Computed values

ZnTe in F-43m, Se substituting for Te, 1 in 16 / LDA / lattice parameter a: 5.979 Å / mean dopant–neighbour distance over the 4 closest atoms: 2.454 Å / relative change in mean atomic volume: -1.281 %
tetragonal GeAlAsSe in P4/mmm, neutral arsenic-on-selenium antisite (As$_{Se}$), 32-atom cell, from the pure elements / LDA (remark: doubtful: it includes the strain energy of another functional's geometry) / defect formation energy: 0.7 eV
gamma-Ge3N4 in Fd-3m / PBEsol / maximum zone-centre phonon frequency ω$_{max}$ of the modelled cell: 825.4 cm^-1
wurtzite GaAs in P63mc, (11-20) surface, 8.1 Å film / PBE0@PBE / calculated E$_{gap}$: 2.7 eV; vs measured: bulk GaAs (phase not stated): band gap = 1.43 eV (near room temperature)
tetragonal BaMn$_2$P$_2$ in I4/mmm, substitutional selenium impurity at the phosphorus site (Se$_{P}$), 1 in 10 / r2SCAN / near-Fermi-level density of states (DOS, window half-width ≈ 0.4 eV): 0.556 states/eV per atom / spin polarisation of the electronic states near the Fermi level: -20.86 % / M$_{tot}$ per cell: 18.1 Bohr magnetons / maximum atom-resolved spin moment: 1.874 Bohr magnetons
KSrCO3F in P-6m2, (11-20) surface, 7.8 Å film / r2SCAN / calculated E$_{gap}$: 4.2 eV; vs measured: bulk KSrCO3F (P-6m2): optical gap = 6.36 eV (single crystal, UV transmission cut-off wavelength)
rhombohedral Cd$_2$SeTe (11$\bar{2}$0) in R3m, 8.9 Å film / PET-OMat-S (machine-learned potential) / specific surface energy: 0.2 J m⁻²
monoclinic GaAlO3 in C2/m, (001) surface, 11.1 Å film / PBE / conduction band minimum below the vacuum level: 4.7 eV
monoclinic HfTiS$_4$ (010) in Pc, 18.6 Å film / PBE / specific surface energy: 0.8 J m⁻²
tetragonal TiRuO$_4$ (100) in P$\bar{4}$2$_1$m, 7.0 Å film / MACE-MPA-0 (machine-learned potential) / specific surface energy: 0.9 J m⁻²
monoclinic In$_4$AlGa$_3$P$_6$As$_2$ in Pm / PBE / cell volume per atom: 24 Å³ per atom
orthorhombic Cu$_3$VSe$_2$S$_2$ in Cmm2 / PBEsol / S–neighbour distance averaged over the 4 closest atoms: 2.244 Å
rhombohedral GaAlN$_2$ (11$\bar{2}$0) in R3m, 4.7 Å film / PBEsol / calculated E$_{gap}$: 1.4 eV
VOBr, 2D sheet / PBE+rVV10L+U (remark: doubtful: the run may have ended in a false, metastable or unconverged electronic or spin state) / electron work function: 5.5 eV
CuPt-ordered GaInAs2 in R3m, (11-20) surface, 4.2 Å film / optB88-vdW / calculated minimum direct band gap: 1.712 eV; vs measured: Ga0.5In0.5As (alloy, F-43m): band gap = 0.72 eV (polycrystal, 300 K, direct, n = 5e16 to 2.5e18 cm-3, photoconductivity)
tetragonal SrEuGe$_4$ in I$\bar{4}$m2 / PET-OMat-S (machine-learned potential) / elastic constant C$_{44}$: 10.10 GPa / isotropic Poisson ratio (VRH): 0.390
tetragonal Ti$_2$CN in I4$_1$/amd, substitutional oxygen impurity at the nitrogen site (O$_{N}$), 1 in 8 / PBE / near-Fermi-level density of states (DOS, window half-width ≈ 0.4 eV): 0.315 states/eV per atom
monoclinic Hf$_7$TiC$_5$ in Cm / SevenNet-l3i5 (machine-learned potential) / formation energy: -0.8 eV per atom
monoclinic MoTe$_2$ in P2$_1$/m / rev-vdW-DF2 / near-Fermi-level density of states (DOS, window half-width ≈ 0.4 eV): 0.372 states/eV per atom
Ag3Rh in Pm-3m / PBEsol / cell volume per atom: 16 Å³ per atom
rhombohedral BiInO$_3$ in R32, neutral indium-on-bismuth antisite (In$_{Bi}$), 30-atom cell / PBEsol / average outward relaxation of the first-neighbor shell around the defect: -0.140 Å / max. displacement of host atoms: 0.168 Å
LiPt6Cd in P4/mmm / r2SCAN / near-Fermi-level density of states (DOS, window half-width ≈ 0.4 eV): 0.666 states/eV per atom
Ni (111), 8.1 Å film / PET-OMat-S (machine-learned potential) / specific surface energy: 2.0 J m⁻²; vs measured: Ni (Fm-3m): mean surface energy = 2.28 J/m²
cubic Cs$_4$CdPb$_3$Br$_{12}$ in Im$\bar{3}$m / r2SCAN / cell volume per atom: 40 Å³ per atom
ThCr2Si2-type LaCo$_2$P$_2$ (101), 7.1 Å film / PBE / magnetic moment per atom: 0.0 μB/atom
RuCoNiAl in F-43m, (110) surface, 4.1 Å film / PBEsol / specific surface energy: 2.2 J m⁻²
FeB-type YNi (010), 8.1 Å film / revPBE / near-Fermi-level density of states (DOS, window half-width ≈ 0.2 eV): 0.745 states/eV per atom
orthorhombic Cd$_3$ZnTe$_2$Se$_2$ in Cmm2 / PBE / cell volume per atom: 31 Å³ per atom
orthorhombic Cd$_3$ZnS$_2$Te$_2$ in Cmm2 / PET-MAD-S 1.6 (machine-learned potential) / elastic-constant Debye temperature T$_D$: 199.8 K
Al$_2$O$_3$, (100) surface slab, about 12 Å thick, with In for the outermost Al / LAK / valence band maximum below the vacuum level: 6.8 eV
trigonal InGaNAs (11$\bar{2}$0) in P3m1, 5.6 Å film / optB86b-vdW (remark: doubtful: it includes the strain energy of another functional's geometry) / specific surface energy: 0.8 J m⁻²
tetragonal GaAl$_4$P$_5$ in I$\bar{4}$m2 / revPBE+D3(BJ) / calculated minimum direct band gap: 1.771 eV